First-principles data

Formula  Symmetry  System  Theory  Volume [Å³ per atom]  experiment
Cu2NiMn3O8  P4332  -  r2SCAN+U  10.2  -
Mg5Rh2Pt4Tl  P4/mmm  -  DFT (PBEsol)  15.5  -
ScTi5N4  Pmmm  -  r2SCAN meta-GGA  11.8  -
La12Mo11O36  P1  -  r2SCAN+U  13.3  -
RbLi2Te  R3m  -  r2SCAN+rVV10  32.2  -
Ca2ErTaO6  R3  -  r2SCAN meta-GGA  13.6  -
CsTi15O6N12  P-31m  -  r2SCAN meta-GGA  11.6  -
LiLuO2  R-3m  -  r2SCAN meta-GGA  11.5  -
Mg2Ir5ZnB2  P4/mbm  -  r2SCAN meta-GGA  12.9  -
ZrCrSi  P4/nmm  -  r2SCAN meta-GGA  16.6  -
Ge2AsTe3Cl  R-3m  -  r2SCAN+D4  27.2  -
Th3Te  Pbcm  -  r2SCAN meta-GGA  32.8  -
La2Ti3O9  P2/m  -  r2SCAN meta-GGA  12.5  -
TiNi4Ga3  R-3m  -  r2SCAN meta-GGA  12.2  -
LuP2O2N3  P21/c  -  r2SCAN meta-GGA  11.1  -
Mg2TaN3  Fddd  -  r2SCAN meta-GGA  10.4  -
Ga3RhO6  Cm  -  r2SCAN meta-GGA  10.8  -
Ca4AgAsSe2  I4/mmm  -  r2SCAN+rVV10  26.7  -
Bi3SbS6  R-3m  -  r2SCAN+rVV10  25.8  -
Al3BN4  Pc  -  r2SCAN meta-GGA  9.6  -
UOTe  P4/nmm  -  r2SCAN+rVV10  20.2  volume 20.12 Å³/atom (diffraction)
SrBi2O4  P42/mbc  -  r2SCAN+rVV10  21.4  -
Rb2ZnBr4  P21/m  -  r2SCANh  35.9  Rb2ZnBr4 (Pna21): volume 35.64 Å³/atom (diffraction)
Mg4Hf12N16H  Cm  non-spin-polarized  r2SCAN meta-GGA  11.1  -